Calculated properties

According to PW91, the (111) fcc Pd surface (9.0 Å film) has a calculated band gap of 0.00 eV. As measured, bulk Pd (Fm-3m) has a band gap of 0 eV (a metal, no gap).
At the HSE06 level, MgZnO2 [R-3m] shows a calculated band gap of 4.13 eV. In the lab, Mg0.5Zn0.5O (alloy) shows a band gap of 4.5 eV (film).
At the PBE level, the (100) AuIn2 surface [P4/nmm, #129] (3.5 Å film) shows a calculated band gap of 0.00 eV. As measured, bulk AuIn2 (Fm-3m) has a band gap of 0 eV (a metal, no gap).
At the LDA level, the (100) GaAl2As3 surface [I-4m2, #119] (8.0 Å film) shows a calculated band gap of 1.06 eV.
According to PBEsol, the (110) surface of zinc-blende MgSe [F-43m] (10.5 Å film) has a calculated band gap of 2.68 eV. When bulk MgSe (zincblende, F-43m) is measured, the band gap is 4.0 eV.
At the HSE06 level, the (010) ScGaN2 surface [Pmmn, #59] (9.0 Å film) shows a calculated band gap of 2.84 eV.
At the HSE06@PBE level, thenardite (Na2SO4) [Fddd] shows a calculated band gap of 6.77 eV.
According to PBE0@PBE, wurtzite CdTe [P63mc, #186] has a calculated band gap of 2.09 eV. Experimentally, CdTe (P63mc) has a band gap of 1.47 eV (film, UV-Vis absorption).
At the HSE06@PBE level, a thin film exposing the (10-10) face of SiO2 (about 7 Å thick, with Se for the outermost O) shows a calculated band gap of 2.56 eV.
At the HSE06 level, LaCuOS [P4/nmm] shows a calculated band gap of 2.91 eV. Measurements on it find a band gap of 3.1 eV (ZrCuSiAs type).
According to PBE, AgCu2Sn2 [C2/m, #12] has a calculated band gap of 0.00 eV.
According to HSE06@PBE, the (100) surface of Cd2ZnS2Se [Imm2] (6.1 Å film) has a calculated band gap of 2.79 eV.
According to r2SCAN, the (110) zinc-blende GaN surface [F-43m, #216] (4.9 Å film) has a calculated band gap of 1.58 eV. In experiments on bulk GaN (zincblende, F-43m), the band gap is 3.3 eV (0 K, direct).
According to HSE06@PBE, the (110) ZrPtGe surface [F-43m, #216] (10.8 Å film) has a calculated band gap of 0.33 eV.
According to HSE06, 1T-HfSe2 has a calculated band gap of 0.90 eV. Measurements on it find a band gap of 1.13 eV.
According to revTPSS, HfTiO4 [P4/nbm, #125] has a calculated band gap of 3.15 eV. In the lab, HfTiO4 (orthorhombic, Pbcn) shows an optical gap of 3.42 eV (film, as deposited, indirect allowed transition, XPS Hf:Ti 0.48:0.52, optical absorption).
According to r2SCAN, a sheet of GeSe has a calculated band gap of 1.31 eV.
According to r2SCAN, the (001) rock-salt YbS surface (14.1 Å film) (remark: doubtful) has a calculated band gap of 0.00 eV. As measured, bulk YbS (Fm-3m) has a band gap of 1.0 eV (approximate value).
According to PBE, the (11-20) PbCdSTe surface [R3m, #160] (4.3 Å film) has a calculated band gap of 2.17 eV.
At the PBE0@PBE level, the (110) surface of tetragonal SiS2 [I-42d] (11.4 Å film) shows a calculated band gap of 4.27 eV.
At the PBE0@PBE level, InAlO3 [R32] shows a calculated band gap of 4.63 eV.
According to LDA, a thin film exposing the (010) face of SrCaH4 (about 14 Å thick (on the ordered crystal's own axes)) has a calculated band gap of 2.64 eV.
According to rev-vdW-DF2, W2Te3S [Cm] has a calculated band gap of 0.84 eV.
According to PBE+D3(BJ), a freestanding sheet of PbI2 [P63mc, #186] (1 layer) has a calculated band gap of 2.59 eV. Experiment gives bulk PbI2 (4-layer polytype, P63mc) a band gap of 2.54 eV (1.5 K).